Calculated properties

InBP2 (R3m) | GGA-PBEsol | lattice constant a 3.628 Å | lattice constant c 18.80 Å | density 4.361 g/cm³ | mean distance to the nearest neighbour 2.118 Å | shortest distance between two atoms 1.934 Å
Zn3SSeTe (P3m1), Cl substituting for S (site 2 of 2), 1 in 6 | r²SCAN | lattice constant a 4.096 Å | lattice constant c 19.89 Å | mean distance from the doped site to its 4 nearest neighbours 2.669 Å | change in volume per atom 2.360 %
ordered Sc$_{0.5}$In$_{0.5}$N (I4$_1$/amd) | GGA-PBEsol | lattice constant a 4.584 Å | lattice constant c 9.079 Å | density 6.538 g/cm³ | mean distance to the nearest neighbour 2.231 Å | shortest distance between two atoms 2.211 Å
RhCo (R-3m), Ni substituting for Co, 1 in 16 | GGA-PBEsol | lattice constant a 2.603 Å | lattice constant c 12.49 Å | mean distance from the doped site to its 12 nearest neighbours 2.589 Å | change in volume per atom -0.008 %
CoAl3 (R-3m) | GGA-PBEsol | lattice constant a 2.804 Å | lattice constant c 24.65 Å | density 4.151 g/cm³ | mean distance to the nearest neighbour 2.517 Å | shortest distance between two atoms 2.422 Å
Cu2GaMnTe4 (I-4, tetragonal), Ge-on-Ga substitution, 1 out of 4 | GGA-PBEsol | lattice constant a 5.951 Å | lattice constant c 11.98 Å | mean distance from the doped site to its 4 nearest neighbours 2.658 Å | change in volume per atom 0.382 %
Ge$_2$Si (Pmn2$_1$) | DFT-LDA | lattice constant a 3.930 Å | lattice constant b 11.78 Å | lattice constant c 5.535 Å
ScInGaN$_3$ (P3m1), Zn-for-Ga substitution, sublattice concentration 1/4 | GGA-PBE | lattice constant a 3.428 Å | lattice constant c 8.389 Å | mean distance from the doped site to its 4 nearest neighbours 2.106 Å | change in volume per atom 0.405 %
In, (001) surface slab, roughly 7 angstroms thick | GGA-PBE | lattice constant a 3.371 Å | mean distance to the nearest neighbour 3.346 Å | height between the outermost atoms 4.697 Å
ordered W$_{0.5}$Mo$_{0.5}$N (Pmm2), S-for-N substitution (next to 4 Mo and 2 W), doped with 6.25% sulfur | GGA-PBE | lattice constant a 2.899 Å | lattice constant b 2.898 Å | lattice constant c 5.038 Å | mean distance from the doped site to its 6 nearest neighbours 2.346 Å | change in volume per atom 2.755 %
ordered RuGe$_{0.25}$Si$_{0.75}$ (R3) | GGA-PBE | lattice constant a 6.724 Å | lattice constant c 8.348 Å
CuPt-ordered Ga$_{0.5}$Al$_{0.5}$As, Si-for-Al substitution, sublattice concentration 1/7 | r²SCAN | lattice constant a 4.000 Å | lattice constant c 19.75 Å | mean distance from the doped site to its 4 nearest neighbours 2.398 Å | change in volume per atom -0.032 %
SiS2-type BeCl$_2$ | r2SCAN+D3(BJ) | lattice constant a 5.179 Å | lattice constant b 9.735 Å | lattice constant c 5.203 Å; vs lab value: a = 5.285, b = 9.807, c = 5.227 Å (diffraction, on the paper's own axes)
LiScS$_2$ (R$\bar{3}$m), Sb-for-S substitution, sublattice concentration 1/14 | GGA-PBE | lattice constant a 3.742 Å | lattice constant c 18.31 Å | mean distance from the doped site to its 6 nearest neighbours 2.848 Å | change in volume per atom 2.850 %
TaSiC$_2$ (P3m1), P-for-C substitution (next to 3 Si and 1 Ta), doped with 12.5% phosphorus | GGA-PBEsol | lattice constant a 3.244 Å | lattice constant c 5.629 Å | mean distance from the doped site to its 4 nearest neighbours 2.272 Å | change in volume per atom 4.959 %
Ag3In, (111) film, about 10 Å thick | GGA-PBE | lattice constant a 5.990 Å | mean distance to the nearest neighbour 2.967 Å | height between the outermost atoms 7.891 Å
TiTaNb$_2$C$_2$ (P3m1), vanadium-for-Ta substitution, sublattice concentration 1/4 | GGA-PBEsol | lattice constant a 3.067 Å | lattice constant c 9.780 Å | mean distance from the doped site to its 3 nearest neighbours 2.050 Å | change in volume per atom -1.337 %
Sn$_7$ZnO$_8$ (Pmm2), N-for-O substitution (site 6 of 6), doped with 12.5% nitrogen | r2SCAN+D3(BJ) | lattice constant a 3.796 Å | lattice constant b 7.586 Å | lattice constant c 9.266 Å | mean distance from the doped site to its 4 nearest neighbours 2.191 Å | change in volume per atom -2.814 %
TaMoS$_3$Te (P3m1) | PBE+D3(BJ) | lattice constant a 3.313 Å | lattice constant c 12.31 Å
In$_5$AlSb$_6$ (Pmm2), Sn-for-Sb substitution (site 2 of 4), sublattice concentration 1/12 | GGA-PBEsol | lattice constant a 4.561 Å | lattice constant b 13.59 Å | lattice constant c 6.502 Å | mean distance from the doped site to its 4 nearest neighbours 2.726 Å | change in volume per atom -0.305 %
InSbTe3 (R3m) | PBE+D3(BJ) | lattice constant a 4.275 Å | lattice constant c 29.16 Å
NaCrSe$_2$ (R$\bar{3}$m) | GGA-PBEsol | lattice constant a 3.719 Å | lattice constant c 20.25 Å | density 4.784 g/cm³ | mean distance to the nearest neighbour 2.637 Å | shortest distance between two atoms 2.530 Å; vs lab value: a = 3.71, c = 20.29 Å (F5_1 type)
α-LiAlO$_2$ | GGA-PBE | lattice constant a 2.826 Å | lattice constant c 14.35 Å | density 3.309 g/cm³ | mean distance to the nearest neighbour 1.978 Å | mean distance from Al to its 6 nearest neighbours 1.929 Å; vs lab value: a = 2.799, c = 14.18 Å (α), density 3.4 g/cm³ (α, theoretical density)
antifluorite K2PtCl6 (Fm-3m) | GGA-PBEsol | lattice constant a 9.711 Å | density 3.524 g/cm³ | mean distance to the nearest neighbour 2.564 Å | mean distance from K to its 12 nearest neighbours 3.435 Å; vs lab value: a = 9.75 Å (cubic), density 3.474 g/cm³
TiTa$_2$ (P$\bar{3}$m1) | GGA-PBEsol | lattice constant a 4.603 Å | lattice constant c 2.828 Å | density 13.11 g/cm³ | mean distance to the nearest neighbour 2.797 Å | shortest distance between two atoms 2.781 Å
Ba2AgO6I (Fm-3m), Cl substituting for I, 1 in 4 | GGA-PBEsol | lattice constant a 8.336 Å | mean distance from the doped site to its 6 nearest neighbours 1.754 Å | change in volume per atom -2.845 %
C (Fmmm), N at a substitutional site, sublattice concentration 1/48 | r2SCAN+rVV10 | lattice constant a 2.452 Å | lattice constant b 4.247 Å | mean distance from the doped site to its 3 nearest neighbours 1.404 Å
ZrWC$_2$ (R$\bar{3}$m), vanadium-for-Zr substitution, sublattice concentration 1/7 | GGA-PBEsol | lattice constant a 3.150 Å | lattice constant c 15.49 Å | mean distance from the doped site to its 6 nearest neighbours 2.219 Å | change in volume per atom -1.735 %
Ga$_5$BAs$_6$ (Pmm2), Si-for-As substitution (site 4 of 4), sublattice concentration 1/12 | GGA-PBEsol | lattice constant a 3.871 Å | lattice constant b 11.78 Å | lattice constant c 5.571 Å | mean distance from the doped site to its 4 nearest neighbours 2.386 Å | change in volume per atom -0.373 %
SnSe$_2$ (Fd$\bar{3}$m) | GGA-PBE | lattice constant a 11.06 Å | density 5.430 g/cm³ | mean distance to the nearest neighbour 2.752 Å | shortest distance between two atoms 2.752 Å; vs lab value: SnSe2 (trigonal, P-3m1): density 6.01 g/cm³
Cd$_3$F$_2$Br$_4$ (I4/mmm) | GGA-PBEsol | lattice constant a 7.921 Å | lattice constant c 8.476 Å | density 4.340 g/cm³ | mean distance to the nearest neighbour 2.411 Å | mean distance from Br to its 3 nearest neighbours 2.751 Å
rutile SnO2 (P42/mnm) | GGA-PBEsol | lattice constant a 4.773 Å | lattice constant c 3.217 Å; vs lab value: a = 4.74 Å